* trigonal Ga3AlP2As2 (space group P3m1), +2.4% uniaxial strain along [1-100]: DFT (r2SCAN) (remark: doubtful) direction-averaged optical dielectric constant 9.589, directionally averaged long-wavelength refractive index 3.097
* CsAlSe3 (space group Cc), +0.8% biaxial strain in the (001) plane: B3LYP calculated minimum direct band gap 3.177 eV
* tetragonal CoRhSi4 (space group I422): MS2 N(E) within ~0.4 eV of E_F 0.327 states/eV per atom
* Pb3SnO6 (space group R-3): AM05 (remark: doubtful: it includes the strain energy of another functional's geometry) E_form -1.13 eV/atom
* tetragonal NaCd2AlS4 (space group I-42m), on the lattice of NaMg2AlS4: vdW-DF3-opt2 lowest zone-centre optic mode frequency (negative when imaginary) 54.16 cm⁻¹
* NbW (space group Cmmm): OFR2 calculated energy band gap 0.00 eV
* orthorhombic ScAlTa2O8 (space group Cmmm): RS-DDH calculated minimum direct band gap 4.267 eV
* rhombohedral ZrNb2C2 (space group R-3m), on the lattice of TaNb2C2: DFT-PBEsol ρ_0λ along c 27.46 10⁻¹⁶ Ω m²
* monoclinic Ba3SrLi3AgAs4 (space group Cm): DFT (r2SCAN) (remark: doubtful) CBM effective mass 0.44 mₑ
* orthorhombic Ag2SbS3 (space group Imm2): DFT (LDA) elastic Debye temperature θ_D 173.5 K
* cubic LiRh2Mg (space group Fm-3m): DFT (r2SCAN) lowest zone-centre optic mode frequency (negative when imaginary) 112.3 cm⁻¹
* orthorhombic AgAlTe2 (space group Pmn21), -1.6% biaxial strain in the (100) plane: DFT-PBEsol N(E) within ~0.2 eV of E_F 0.043 states/eV per atom, strain energy per atom 3.282 meV/atom, average of the two in-plane principal stresses (tension taken as positive) -1.062 GPa
* tetragonal Mg2Y3Ag (space group P4/mmm), on the lattice of Mg2Sc3Ag: r2SCAN+D3(BJ)-ATM N(E) within ~0.2 eV of E_F 0.710 states/eV per atom
* CaFe2Al3 (space group P4/mmm), +2.25% shear strain between [110] and [001]: DFT (LDA) N(E) within ~0.2 eV of E_F 1.091 states/eV per atom, spin polarization near the Fermi level -37.92 %, largest single-site spin moment (m_max) 1.338 μB
* orthorhombic ordered Ba0.25Ca0.75S (space group Cmmm), +4.5% shear strain between [001] and [100]: DFT-PBEsol strain energy per atom 8.099 meV/atom, shearing stress (τ) 2.342 GPa
* monoclinic PtSeTe (space group C2/m): DFT-PBEsol E_form -0.38 eV/atom
* Au2SrSnCl6 (space group R-3): DD-RSH-CAM+SOC calculated energy band gap 4.44 eV
* tetragonal RhCo3Al4 (space group P4/mmm): PET-OMat-S (machine-learned potential) lowest zone-centre optic mode frequency (negative when imaginary) 111.9 cm⁻¹
* tetragonal Pd2Ni4ZnCd5 (space group I4/mmm): DFT (r2SCAN) atomic volume 14.9 Å^3/atom
* orthorhombic ordered Si0.5Ge0.25Sn0.25 (space group Fmm2): optB88-vdW atomic volume 26.3 Å^3/atom
* tetragonal KCoO2 (space group P4/nmm), -1% biaxial strain in the (001) plane: B3LYP (remark: not the ground state) lowest zone-centre optic mode frequency (negative when imaginary) 104.5 cm⁻¹
* orthorhombic Cs2AuCl (space group Cmcm): DFT (LDA) calculated minimum direct band gap 0.621 eV
* V3Al (space group P4/mmm), -2.4% biaxial strain in the (100) plane, other dimensions held: DFT (r2SCAN) (remark: without LO-TO splitting) ω_max(Γ) 366 cm⁻¹
* α-Ti: hybrid DFT (HSE06) atomic volume 17.2 Å^3/atom; vs experiment: volume = 17.64 Å³/atom (diffraction)